Crystal; Space group; Case; Method; Remark; Result; measured
BaCu2Al; C2/m; -; HISS+SOC; doubtful: the k-mesh, or the interpolation on it, may be too coarse; density of states within about 0.4 eV of the Fermi energy 0.487 states/eV per atom; -
Ba₂SrNa; No. 216; -; DFT (r2SCAN); doubtful; ⟨v_F⟩ 2.499 10⁵ m/s; -
K₂HgBr₃Cl; No. 8; -; DFT (PBEsol); -; "mean electronic dielectric constant ε_∞ 3.582; n_avg (long-wavelength limit, mean over directions) 1.893"; -
LaNi₂P₂; No. 139; -; HSEsol; -; density of states within about 0.4 eV of the Fermi energy 0.272 states/eV per atom; -
GaPSSe₃; No. 1; -; DFT (r2SCAN); -; m_h* (harmonic average over directions) 0.725 m₀; -
ScHfP₂; No. 141; -; r2SCAN+SOC; -; density of states within about 0.2 eV of the Fermi energy 0.323 states/eV per atom; -
Sn₂As₂Te₅; No. 8; keeping the Sn₂Sb₂Te₅ lattice; DFT (r2SCAN); -; "average nearest-neighbour interatomic distance 2.753 Å; mean As-site bond distance (CN = 6) 3.076 Å"; -
AlB₂As₃; No. 119; -; PET-OMat-S (machine-learned potential); -; "mean phonon thermal conductivity κ_ph at a temperature of 300 K 84.96 W m⁻¹ K⁻¹; phonon thermal conductivity κ_ph in the plane normal to c at 300 K 100.2 W m⁻¹ K⁻¹; κ_ph ∥ c at 300 K 54.55 W m⁻¹ K⁻¹; directionally averaged lattice thermal conductivity at 300 K without isotope scattering 86.69 W m⁻¹ K⁻¹"; -
Hf₄Nb₄ZnIn; No. 65; -; DFT (PBEsol); -; "density of states within about 0.4 eV of the Fermi energy 0.909 states/eV per atom; G_Hill 48.36 GPa; aggregate Young's modulus Y (VRH) 129.3 GPa; highest phonon frequency at q = 0 for the cell used in the calculation 219.2 cm^-1; mixing energy relative to Hf₂Nb₂In and Hf₂Nb₂Zn in the I4/mmm structure 10.73 meV atom⁻¹; Poisson's ratio ν_H in the Hill approximation 0.338"; -
Mg₃Zn₂Sn; No. 123; -; r2SCAN+SOC; -; calculated band gap 0.00 eV; -
MgZnO₂; No. 129; 2/2 SL; DFT (r2SCAN); -; "mean phonon thermal conductivity κ_ph at a temperature of 300 K 14.98 W m⁻¹ K⁻¹; phonon thermal conductivity κ_ph in the plane normal to c at 300 K 17.48 W m⁻¹ K⁻¹; κ_ph ∥ c at 300 K 9.980 W m⁻¹ K⁻¹; directionally averaged lattice thermal conductivity at 300 K without isotope scattering 15.26 W m⁻¹ K⁻¹"; -
PbMg₃TeSSe₂; No. 8; -; DFT (PBEsol); -; Debye temperature Θ_D from the average sound velocity 168.7 K; -
InAlS₂; No. 2; -; DFT (PBEsol); -; electron band mass 0.19 m₀; -
NbCd₃; No. 221; -; DFT (PBEsol); without LO-TO splitting; maximum zone-center phonon frequency (no LO-TO splitting) 191 cm^-1; -
ScHf₃Zr₂; No. 189; -; DFT (r2SCAN); -; resistivity ρ at 300 K 41.6 μΩ·cm; -
Cd3S2Te; P3m1; -; DFT (r2SCAN); without LO-TO splitting; maximum zone-center phonon frequency (no LO-TO splitting) 288 cm^-1; -
Hf₂SiGe; No. 31; -; DFT (LDA); -; density of states within about 0.4 eV of the Fermi energy 0.277 states/eV per atom; -
Zn₅Pb; No. 155; -; hybrid DFT (HSE06); -; enthalpy of formation 0.14 eV atom⁻¹; -
Mn₄Fe₃Ni; No. 123; -; DFT (r2SCAN); doubtful: the cells may be in different spin or electronic states, so their differences needn't come from the stated change; V/N 12.3 Å3/atom; -
Sr₂CuSi; No. 160; -; DFT (PBEsol); -; "softest optical mode frequency at q = 0 (negative if unstable) 78.28 cm^-1; e-ph resistivity at 300 K (I ∥ ab) 35.58 μΩ·cm; phonon-limited resistivity along the c axis at 300 K 726.7 μΩ·cm; electron-phonon coupling parameter 0.383; electron mean free path λ (300 K) 4.932 nm"; -
NiGaP; No. 216; keeping the NiAlP lattice; hybrid DFT (HSE06); -; calculated band gap 0.00 eV; -
ScSbSe₃; No. 11; under uniaxial strain of -2% in the [100] direction; PET-OMAD-S+D3(BJ) (machine-learned potential); without LO-TO splitting; maximum zone-center phonon frequency (no LO-TO splitting) 268 cm^-1; -
Pb₃HgSe₂Te₂; No. 156; -; PET-OMat-S (machine-learned potential); -; V/N 41.4 Å3/atom; -
Mo₃N; No. 167; -; r2SCAN+SOC; -; density of states within about 0.2 eV of the Fermi energy 0.671 states/eV per atom; -
CuInSiS4; I-4; -; hybrid DFT (HSE06); -; calculated band gap 2.76 eV; -
TlSbTeO6; P312; -; DFT (r2SCAN); -; softest optical mode frequency at q = 0 (negative if unstable) 46.26 cm^-1; -
MgLa2HfO6; R-3; -; r2SCAN-L; -; V/N 13.0 Å3/atom; -
TaCu₃Zn₂; No. 123; -; DFT (r2SCAN); -; density of states within about 0.4 eV of the Fermi energy 0.401 states/eV per atom; -
TiWInC; No. 186; -; PET-OMat-S (machine-learned potential); -; V/N 14.8 Å3/atom; -
Cu3In2RhO6; C2/m; -; DFT (PBEsol); doubtful; low-frequency dielectric constant 10.0; -
Ta₅Ru; No. 12; under uniaxial strain of +1.5% in the [010] direction; PET-OMat-S (machine-learned potential); -; V/N 17.5 Å3/atom; -
post-perovskite magnesium metagermanate; -; (010) biaxial strain, ε = -1%; rMS-RPBEl; -; V/N 9.2 Å3/atom; unstrained MgGeO3 (C2/c): volume 10.88 Å³/atom (293 K, diffraction)